First-principles data

Within DFT (PBEsol), RbCdCO3F (P-6c2, #188) is found to have a calculated widest gap near the Fermi level of 3.154 eV and a calculated gap between filled and empty levels of 3.154 eV. In the lab, it shows a band gap of 5.05 eV (powder, 295 K, UV-vis diffuse reflectance).
Within DFT (r2SCAN), CoAu8 (100) (I4/mmm, #139) (17.4 Å thick film) (remark: not the ground state) is found to have a mean distance to the nearest neighbour of 2.808 Å, a distance between the film's outermost nuclei of 15.97 Å and a shortest distance between two atoms of 2.713 Å.
Within PET-OMat-S (machine-learned potential), CaZn2Al2 (P4/nmm, #129) is found to have a shear modulus (Hill average) of 24.52 GPa, a Young's modulus (Hill average) of 64.36 GPa, an elastic constant C11 of 81.14 GPa, an elastic constant C12 of 33.12 GPa, an elastic constant C13 of 51.65 GPa and an elastic constant C33 of 86.71 GPa.
MgBeCd2Te4 (010) (Cm, #8) (6.6 Å thick film) was studied in hybrid DFT (HSE06), where its calculated band gap equals 2.48 eV.
HfPd4Zn5 (110) (P4/mmm, #123) (4.4 Å thick film) was studied in hybrid DFT (HSE06), where its calculated band gap equals 0.00 eV.
Within r²SCAN+D3(BJ)-ATM, MgZn2SSe2 (010) (Imm2, #44) (10.0 Å thick film) is found to have an electron affinity of 3.49 eV.
Ga_Ge in BaRh3Ge2 (Imma, #74) (substituted fraction x = 1/12) was studied in optPBE-vdW, where its density of states within about 0.4 eV of the Fermi level equals 0.426 states/eV per atom.
Within hybrid DFT (HSE06), Sr4BiTe2Br (100) (I4/mmm, #139) (16.4 Å thick film) is found to have a surface energy of 0.31 J/m².
Li_Mg (site 3 of 5) in Mg15Sc (P-6m2, #187) (substituted fraction x = 1/45) was studied in hybrid DFT (HSE06), where its density of states within about 0.4 eV of the Fermi level equals 0.395 states/eV per atom.
A (110) film of Sc2Au3Ag (about 12 Å thick, with Li for the outermost Ag) was studied in DFT (PBEsol), where its mean distance to the nearest neighbour equals 2.794 Å, its height between the outermost atoms equals 10.34 Å and its distance from a replaced site to the nearest atom of the rest of the film equals 2.824 Å.
Within PBEsol+SOC, the (001) surface of Fe2Co3Pt4 (C2/m) (7.5 Å film) is found to have a calculated band gap of 0.00 eV.
Hg3Zn2SeTe4 (010) (Imm2, #44) (6.6 Å thick film) was studied in PET-OMAD-S (machine-learned potential), where its surface energy equals 0.24 J/m².
Within DFT (r2SCAN), Sn_In (site 7 of 7) in In7AsSb6 (Cm, #8) (substituted fraction x = 1/21) is found to have a density of states within about 0.4 eV of the Fermi level of 0.108 states/eV per atom.
Cu_Cd in Mg2Cd2Se3Te (C2, #5) (25% Cu-doped) was studied in DFT (r2SCAN), where its lattice constant a equals 13.60 Å, its lattice constant b equals 6.062 Å, its lattice constant c equals 6.053 Å, its mean distance from the doped site to its 4 nearest neighbours equals 2.484 Å and its change in volume per atom equals -3.823 %.
Within DFT (r2SCAN), ZrTiAg (I4mm, #107) is found to have a lattice constant a of 3.127 Å, a lattice constant c of 11.75 Å, a density of 7.140 g/cm³, a mean distance to the nearest neighbour of 2.867 Å and a shortest distance between two atoms of 2.822 Å.
The (010) surface of LaScC (Pmmn) (13.7 Å film) was studied in hybrid DFT (HSE06), where its work function equals 2.63 eV.